Computed values

When InMg$_2$Y$_3$ [P-3m1, No. 164] is calculated with DFT (LDA), the average volume per atom is 25.0 Å^3/atom.
When Cl$_3$FPRb [P1, No. 1] is calculated with AM05, the average volume per atom is 31.1 Å^3/atom.
When AgMg$_2$Pt [P4/mmm, No. 123] is calculated with DFT (PBEsol), the average volume per atom is 16.5 Å^3/atom.
When InTi$_2$ [Cmcm, No. 63] (-1.5% (001) biaxial strain) is calculated with PET-OMat-S (machine-learned potential), the average volume per atom is 18.3 Å^3/atom.
We ran DFT (LDA) on BaAl2C2 [P-3m1] and found that its average volume per atom is 14.8 Å^3/atom.
We ran PET-OMat-S (machine-learned potential) on Cd2SeTe [Pmc21] and found that its average volume per atom is 33.0 Å^3/atom.
When BaMn$_2$P$_2$ [P-3m1, No. 164] is calculated with PET-OMat-S (machine-learned potential), the average volume per atom is 19.5 Å^3/atom. In the lab, BaMn2P2 (I4/mmm) shows a volume of 21.29 Å³/atom (diffraction).
We ran hybrid DFT (HSE06) on GaInN$_4$Sc$_2$ [P2/m, No. 10] and found that its average volume per atom is 11.2 Å^3/atom.
We ran DFT (PBEsol) on barium [Im-3m, No. 229] (+1.5% (001) biaxial strain) and found that its average volume per atom is 58.8 Å^3/atom. In experiments on unstrained Ba (Im-3m), the volume is 63.44 Å³/atom (300 K, diffraction).
When Ge$_3$Sn [Cm, No. 8] is calculated with DFT (r2SCAN), the average volume per atom is 25.7 Å^3/atom.
When C$_4$PtSi$_4$Sn [P3m1, No. 156] is calculated with TM, the average volume per atom is 12.5 Å^3/atom.
When Sc3Pt2Al [Immm] (-3% biaxial strain in the (001) plane) is calculated with r2SCAN+SOC, the average volume per atom is 18.3 Å^3/atom.
We ran DFT (PBEsol) on AuHfTi [P-3m1, No. 164] and found that its average volume per atom is 17.6 Å^3/atom.
We ran TM on HgPdSc$_4$ [P4/mmm, No. 123] and found that its average volume per atom is 21.3 Å^3/atom.
When BrCl$_3$K$_4$ [Imm2, No. 44] is calculated with DFT (PBEsol), the average volume per atom is 39.1 Å^3/atom.
When In2GaAlAs3P [Cm] (-2% biaxial strain in the (001) plane) is calculated with DFT (PBEsol), the average volume per atom is 24.1 Å^3/atom.
We ran DFT (PBEsol) on P$_4$Si$_3$ [P6$_3$/m, No. 176] and found that its average volume per atom is 21.2 Å^3/atom.
When Al$_3$AsInN$_3$ [R3m, No. 160] is calculated with PET-OMat-S (machine-learned potential), the average volume per atom is 14.6 Å^3/atom.
We ran PET-MAD-S 1.6 (machine-learned potential) on Ge$_3$SiTi$_4$ [Cm, No. 8] and found that its average volume per atom is 15.7 Å^3/atom.
We ran GFN1-xTB (tight binding) on wurtzite gallium arsenide [P6$_3$mc, No. 186] and found that its average volume per atom is 24.1 Å^3/atom. As measured, GaAs (F-43m) has a volume of 22.59 Å³/atom (diffraction).
We ran DFT (r2SCAN) on InO$_{12}$Y$_7$ [Pm, No. 6] and found that its average volume per atom is 12.8 Å^3/atom.
We ran DFT (r2SCAN) on C$_4$Hf$_2$NbTa [I4/mmm, No. 139] and found that its average volume per atom is 11.8 Å^3/atom.
We ran HISS on Al$_3$Ge$_3$Nb$_2$Ni$_4$ [I4/mmm, No. 139] (at a pressure of 5 GPa) and found that its average volume per atom is 12.8 Å^3/atom.
We ran hybrid DFT (HSE06) on Ba$_4$Cl$_5$Sb [Immm, No. 71] and found that its average volume per atom is 38.4 Å^3/atom.
We ran DFT (r2SCAN) on Sc3Cu2Zn [P4/mmm] (+1% uniaxial strain along [110]) and found that its average volume per atom is 17.5 Å^3/atom.
We ran LDA+U on CaMgO$_2$ [R-3m, No. 166] and found that its average volume per atom is 11.0 Å^3/atom.
We ran DFT (r2SCAN) on Au3Rh [Pm-3m] and found that its average volume per atom is 16.5 Å^3/atom.
We ran PET-OMat-S (machine-learned potential) on Sc3AlN4 [I4/mmm] (at 5 GPa) and found that its average volume per atom is 10.6 Å^3/atom.
When BaCaN$_4$ [C2, No. 5] (-1% (001) biaxial strain) is calculated with hybrid DFT (HSE06), the average volume per atom is 15.5 Å^3/atom.
When Cs$_4$CuO$_2$RbSe [P4/mmm, No. 123] is calculated with DFT (PBEsol), the average volume per atom is 33.9 Å^3/atom.
We ran DFT (r2SCAN) on B$_4$HfZr [P6/mmm, No. 191] and found that its average volume per atom is 10.1 Å^3/atom.
When delafossite O$_2$PdRh (-2% uniaxial strain parallel to [11-20]) is calculated with OFR2, the average volume per atom is 11.8 Å^3/atom.